{"compound": "Cs2BrI", "space_group": "P4/mmm", "method": "PET-MAD-S 1.6+D3(BJ) (machine-learned potential)", "remark": "without LO-TO splitting", "top zone-centre optical mode [cm^-1]": 85}
{"compound": "indium gallium arsenide In₂GaAs₃", "space_group": "No. 44", "method": "PBE", "theoretical energy band gap [eV]": 0.00}
{"compound": "mercuric phosphide", "space_group": "No. 224", "method": "PET-MAD-S 1.6 (machine-learned potential)", "volume [Å³/atom]": 24.7}
{"compound": "CaF2-type nickel disilicide", "system": "(001)-plane biaxial strain: -1.2%", "measured": "unstrained NiSi2 (Fm-3m): volume 13.17 Å³/atom (diffraction)", "method": "LDA", "volume [Å³/atom]": 12.8}
{"compound": "RuGe", "space_group": "P63/mmc", "system": "started as NiAs type", "method": "PET-OMat-S (machine-learned potential)", "volume [Å³/atom]": 15.6}
{"compound": "Zn₄GaAl₇ intermetallic", "space_group": "No. 160", "method": "PBEsol", "volume [Å³/atom]": 17.5}
{"compound": "BST 50/50", "space_group": "No. 123", "method": "MS2", "me* [m_0]": 0.61}
{"compound": "ruthenium nitride Ru₄N", "space_group": "No. 221", "method": "PET-OMat-S (machine-learned potential)", "remark": "without LO-TO splitting", "top zone-centre optical mode [cm^-1]": 358}